{"compound": "CsNiWBr6", "space_group": "No. 216", "method": "r2SCAN+rVV10", "cell volume per atom [Å3/atom]": 30.7}
{"compound": "KCrUO6", "space_group": "No. 14", "method": "r2SCAN+U", "max. atomic moment [μB]": 0.80, "net magnetization [T]": 0.00, "energy gain of the FM state over the most stable alternative spin configuration [meV per magnetic atom]": -2}
{"compound": "CsC2N2I3", "space_group": "Pmmn", "method": "HSE06", "computed lowest direct bandgap [eV]": 4.53}
{"compound": "hydrogen bromide phase III", "space_group": "No. 36", "method": "optB86b-vdW", "net magnetic moment μ [Bohr magnetons per atom]": 0.00}
{"compound": "La3SbSe3", "space_group": "R3c", "system": "start: r²SCAN", "method": "GW (G0W0 from r2SCAN)", "computed band gap [eV]": 1.22}
{"compound": "Co3O3(OH)", "space_group": "Pm", "method": "r2SCAN+U", "remark": "the magnetic order is undecided", "max. atomic moment [μB]": 2.84, "net magnetization [T]": 0.31, "energy gain of the FM state over the most stable alternative spin configuration [meV per magnetic atom]": -87}
{"compound": "Ti9Be4B8Te3", "space_group": "P-62m", "method": "r2SCAN", "ρ [g/cm³]": 5.45, "E_hull (compound itself excluded from the hull) [meV atom⁻¹]": 117, "energy of cohesion [eV/atom]": 5.45, "N(EF) [per eV per atom]": 0.34}
{"compound": "Ca6WMoO12", "space_group": "No. 146", "method": "r2SCAN", "net magnetic moment μ [Bohr magnetons per atom]": 0.00}
{"compound": "CrMoCl6", "space_group": "No. 148", "method": "PBE", "net magnetic moment μ [Bohr magnetons per atom]": 0.75}
{"compound": "CaCdSn", "space_group": "P-62m", "method": "PBE", "net magnetic moment μ [Bohr magnetons per atom]": 0.00}
{"compound": "NiFeCrO4", "space_group": "No. 74", "method": "r2SCAN+U", "E_f [eV/atom]": -1.85}
{"compound": "Ba(CN)2", "space_group": "No. 166", "method": "r2SCAN", "ρ [g/cm³]": 2.99, "E_hull (compound itself excluded from the hull) [meV atom⁻¹]": 314, "energy of cohesion [eV/atom]": 5.81}
{"compound": "Mg5Be3B12", "space_group": "No. 10", "method": "PBE", "elastic shear modulus [GPa]": 115, "elastic modulus (E) [GPa]": 273}
{"compound": "sulvanite-type copper tantalum selenide", "space_group": "No. 215", "method": "r2SCAN", "elastic shear modulus [GPa]": 24, "elastic modulus (E) [GPa]": 60}
{"compound": "NaOsO3", "space_group": "No. 148", "measured": "NaOsO3 (Pnma): ordered moment 1 μB (for Os, by neutrons and x-rays)", "method": "r2SCAN", "max. atomic moment [μB]": 1.18, "net magnetization [T]": 0.00, "energy gain of the FM state over the most stable alternative spin configuration [meV per magnetic atom]": -287}
{"compound": "LiAlTiO4", "space_group": "Imma", "method": "r2SCAN", "E_f [eV/atom]": -3.09}
{"compound": "MnNb4N5", "space_group": "No. 25", "method": "r2SCAN", "computed band gap [eV]": 0.00}
{"compound": "silver copper sulfide (AgCuS)", "space_group": "No. 63", "measured": "density 6.33 g/cm³ (stromeyerite, calculated from X-ray cell)", "method": "r2SCAN", "ρ [g/cm³]": 6.15, "E_hull (compound itself excluded from the hull) [meV atom⁻¹]": 17, "energy of cohesion [eV/atom]": 3.41}
{"compound": "IrPSe", "space_group": "P213", "method": "r2SCAN+rVV10", "cell volume per atom [Å3/atom]": 16.4}
{"compound": "MgNi2O5", "space_group": "No. 2", "method": "r2SCAN+U", "cell volume per atom [Å3/atom]": 9.8}
{"compound": "UW2B6", "space_group": "No. 166", "method": "PET-OMat, quasi-harmonic to first order, on a structure that the potential relaxed and DFT didn't", "coefficient of linear thermal expansion parallel to c at room temperature (machine learning force field) [ppm/K]": 5.3}
{"compound": "KLaCo4As4", "space_group": "No. 123", "method": "r2SCAN", "ρ [g/cm³]": 6.31, "E_hull (compound itself excluded from the hull) [meV atom⁻¹]": 59, "energy of cohesion [eV/atom]": 4.05, "N(EF) [per eV per atom]": 0.39}
{"compound": "K3LaBi2", "space_group": "No. 72", "method": "r2SCAN", "ρ [g/cm³]": 3.89, "E_hull (compound itself excluded from the hull) [meV atom⁻¹]": 74, "energy of cohesion [eV/atom]": 2.55}
{"compound": "AlAsO3", "space_group": "R-3", "method": "r2SCAN+D4", "E_exfol [meV/Å²]": 14.6}
{"compound": "Ca2PI", "space_group": "No. 166", "method": "HSE06", "computed lowest direct bandgap [eV]": 2.73}
{"compound": "AgCuS4", "space_group": "P2/m", "method": "r2SCAN+rVV10", "cell volume per atom [Å3/atom]": 17.9}
{"compound": "GaGeTe", "space_group": "R-3m", "method": "r2SCAN+rVV10", "cell volume per atom [Å3/atom]": 27.7}
{"compound": "Gd2LuNi3Pb3", "space_group": "No. 38", "method": "r2SCAN", "E_f [eV/atom]": -0.44}
{"compound": "KNa2CuC4", "space_group": "No. 166", "method": "r2SCAN", "ρ [g/cm³]": 2.02, "energy of cohesion [eV/atom]": 4.46}
{"compound": "VCo3B2", "space_group": "P6/mmm", "method": "r2SCAN", "cell volume per atom [Å3/atom]": 9.5}
{"compound": "hexagonal barium titanium sulfide", "space_group": "No. 194", "measured": "band gap 0.35 eV (lowest absorption edge in polarised infrared transmission)", "method": "HSE06", "computed band gap [eV]": 0.06}
{"compound": "K3Cu3AlF12", "space_group": "No. 166", "method": "r2SCAN+rVV10", "E_f [eV/atom]": -2.70}